With MEAM (force field), we obtain for Ni2FeCo (space group Pmm2) a compression modulus of 203 GPa.
Calculations on Cr1 Nb1 O4 (space group Cmmm, #65) with MACE-MPA-0 (machine-learned potential) yield a compression modulus of 210 GPa. Experiment gives Cr1 Nb1 O4 (alloy, P42/mnm) a bulk modulus of 180 GPa.
Calculations on Ba1 Se3 Zr1 (space group Pnma, #62) with r2SCAN meta-GGA yield a compression modulus of 46 GPa.
With PET-OMat-S (machine-learned potential), we obtain for Cs2S (space group Fm-3m) a compression modulus of 13 GPa. Experimentally, Cs2S (Pnma) has a bulk modulus of 6.7 GPa.
Calculations on galena (PbS) with GGA-PBE yield a compression modulus of 53 GPa. When PbS (Fm-3m) is measured, the bulk modulus is 58.6 GPa (galena, single crystal, 298 K, adiabatic).
Calculations on Sn2GeC (space group P-4m2) with GGA-PBEsol yield a compression modulus of 79 GPa.
With AM05, we obtain for cubic BaSnO3 (space group Pm-3m, #221) a compression modulus of 131 GPa. Measurements on it find a bulk modulus of 146 GPa (cubic, ceramic).
Calculations on Co3 Pt1 Si8 (space group Pmmm, #47) with PET-OMat-S (machine-learned potential) yield a compression modulus of 160 GPa.
Calculations on cubic perovskite AgMgF3 (space group Pm-3m, #221) with GGA-PBEsol yield a compression modulus of 88 GPa.
With PET-OMat-S (machine-learned potential), we obtain for Cr1 Hf2 N2 W1 (space group P4mm, #99) a compression modulus of 256 GPa.
Calculations on O7 Sc2 Ti2 (space group Fd-3m, #227) with MACE-MPA-0 (machine-learned potential) yield a compression modulus of 192 GPa.
Calculations on In4Se3S (space group P3m1) with PET-OMAD-S+D3(BJ) (machine-learned potential) yield a compression modulus of 37 GPa.
Calculations on K2 Nb1 O6 Ta1 (space group Fm-3m, #225) with SevenNet-0 (machine-learned potential) yield a compression modulus of 175 GPa.
With GGA-PBE, we obtain for delafossite CuInO2 (space group R-3m) a compression modulus of 120 GPa.
Calculations on Mn1 Zn3 (space group Pm-3m, #221) with GGA-PBEsol (remark: not the ground state) yield a compression modulus of 103 GPa.
Calculations on Al1 In1 O3 (space group R-3c, #167) with MACE-MPA-0+D3(BJ) (machine-learned potential) yield a compression modulus of 189 GPa.